First-principles data

GePSe (C2)
functional: HSE06 hybrid DFT
calculated lowest direct bandgap: 2.44 eV

triclinic Li2ScRhSi2 (P-1)
functional: r2SCAN meta-GGA
density ρ: 4.08 g/cm3
formation energy ΔEcp relative to the most competing phases: 128 meV atom⁻¹
cohesion energy: 4.26 eV atom⁻¹
density of states at the Fermi energy: 0.40 per eV per atom

orthorhombic MgMoB4 (Cmmm)
functional: r2SCAN meta-GGA
density ρ: 4.65 g/cm3
cohesion energy: 5.53 eV atom⁻¹
density of states at the Fermi energy: 0.09 per eV per atom

ScS (P63/mmc)
functional: r2SCAN meta-GGA
cell volume per atom: 18.0 Å³ per atom
expt.: ScS (Fm-3m): volume 17.23 Å³/atom (diffraction)

rock-salt EuS
functional: DFT-LDA
inverse absorption coefficient α⁻¹ at 30.4 nm from time-dependent density functional theory: 24.4 nm
inverse absorption coefficient α⁻¹ at 58.4 nm from time-dependent density functional theory: 16.8 nm
TDDFT reflectance at 30.4 nm: 0.98 %
TDDFT reflectance at 58.4 nm: 2.1 %
attenuation length at λ = 30.4 nm normalized to its value at λ = 58.4 nm: 1.5

monoclinic K2NbO3(OH) (P21)
functional: HSE06 hybrid DFT
calculated band gap: 3.35 eV

ZnHfF6 (R-3)
functional: DD-r²SCANH with spin-orbit coupling
DD-r²SCANH direct–fundamental gap difference Eg,dir − Eg: 0.50 eV

tetragonal La3Ge4Br (P-4m2)
functional: r²SCAN+rVV10
E_form: -1.10 eV atom⁻¹

trigonal CsAu3S2 (P-3m1)
functional: HSE06 hybrid DFT
calculated lowest direct bandgap: 2.70 eV
calculated electronic band gap Eg with SOC included: 2.40 eV

zinc-blende ZnTe, carriers: holes
functional: full matrix elements in PBEsol, on HSE06's bands
mobility of holes computed using the full matrix elements: 150 cm² V⁻¹ s⁻¹

rhombohedral Ba3Pd2 (R-3m)
functional: r2SCAN meta-GGA
E_form: -0.46 eV atom⁻¹

hexagonal Li2SrTl3 (P6/mmm)
functional: r2SCAN meta-GGA
highest Γ-point phonon frequency without LO–TO splitting: 361 cm⁻¹
lowest optic-mode frequency ω_opt,min: -21 cm⁻¹

Ag3PO4 (P-43n)
functional: the Wannier-Mott model (on r²SCAN's masses and permittivity)
exciton radius in the hydrogenic Wannier-Mott model: 7.0 Å
excitonic binding energy EB from the Mott–Wannier model: 0.250 eV

CuAlTe2 (I-42d)
functional: r²SCAN+rVV10
magnetic moment: 0.00 μB per atom

hexagonal SrAgP (P63/mmc)
functional: r²SCAN, averaged at 300 K
average effective mass of holes: 0.20 mₑ

rhombohedral BaIn2W2O8 (R-3m)
functional: r2SCAN meta-GGA
E_form: -2.21 eV atom⁻¹

tetragonal CaBe2Ge2 (P4/nmm)
functional: r²SCAN, for the best-conducting or the mean polarisation
energy ħω_pl of the lowest plasma resonance (highest-conductivity or mean polarisation): 15.56 eV

Ba2P2S6 (P21/c)
functional: r²SCAN+rVV10
cell volume per atom: 25.5 Å³ per atom
expt.: volume 25.44 Å³/atom (diffraction)

tetragonal RbMnSb (P4/nmm)
functional: r2SCAN meta-GGA
CBM effective mass: 0.89 mₑ

rhombohedral NaSr4Nb3O12 (R-3)
functional: DD-r²SCANH with spin-orbit coupling
calculated band gap: 5.31 eV

orthorhombic BeSb2 (C2221)
functional: r2SCAN meta-GGA
density ρ: 4.93 g/cm3
formation energy ΔEcp relative to the most competing phases: 51 meV atom⁻¹
cohesion energy: 2.92 eV atom⁻¹

K2CaTiO4 (I-4), wavelength: 1064
functional: crystal optics for second-harmonic generation (r²SCAN's bands, shifted to HSE06's gap)
walk-off angle along the optimal phase-matching direction at 1064 nm: 0.1 degrees
refractive-index anisotropy at 1064 nm: 0.025
shortest phase-matching SHG output wavelength: 531 nm

monoclinic KCu2TaS4 (P2)
functional: HSE06 hybrid DFT
calculated band gap: 3.05 eV

tetragonal BaPt2P2 (P4/mmm)
functional: r²SCAN+rVV10
width of the hyperbolic energy window: 0.00 eV
chroma: 15
L*: 70
CIELAB a*: -2
b* component in CIE L*a*b* color space: 14
lowest plasma energy ħω_p over all polarisations: 3.67 eV

orthorhombic DyCrO3
functional: r²SCAN+U
remark: 4f levels left out
calculated lowest direct bandgap: 3.06 eV
expt.: band gap 3.28 eV (powder, UV-Vis diffuse reflectance)

orthorhombic ScCrC2 (Pmmn)
functional: r2SCAN meta-GGA
remark: the magnetic order is undecided
largest atomic magnetic moment: 1.21 μ_B
volume magnetization μ0M: 0.31 T
absolute value of the spin polarization at EF: 3 %
energy change from FM to the most stable non-FM ordering: 5 meV per magnetic atom

tetragonal Li2CaBeN2 (P-421m)
functional: r2SCAN meta-GGA
cell volume per atom: 12.1 Å³ per atom

monoclinic Y2C2HCl (C2/m)
functional: r²SCAN+rVV10
density ρ: 4.05 g/cm3
cohesion energy: 5.71 eV atom⁻¹
density of states at the Fermi energy: 0.188 per eV per atom

cubic Cs2MnI6 (Fm-3m)
functional: r²SCAN+rVV10
remark: the magnetic order is undecided
magnetic moment: 0.34 μB per atom

cubic LaHoZn2 (Fm-3m)
functional: r2SCAN meta-GGA
density ρ: 7.43 g/cm3
formation energy ΔEcp relative to the most competing phases: 30 meV atom⁻¹
density of states at the Fermi energy: 1.06 per eV per atom

monoclinic OsPTe (P21/c)
functional: r2SCAN meta-GGA
cell volume per atom: 18.8 Å³ per atom

Bi(C2O4)F (C2/m)
functional: r2SCAN meta-GGA
ε(0): 11.6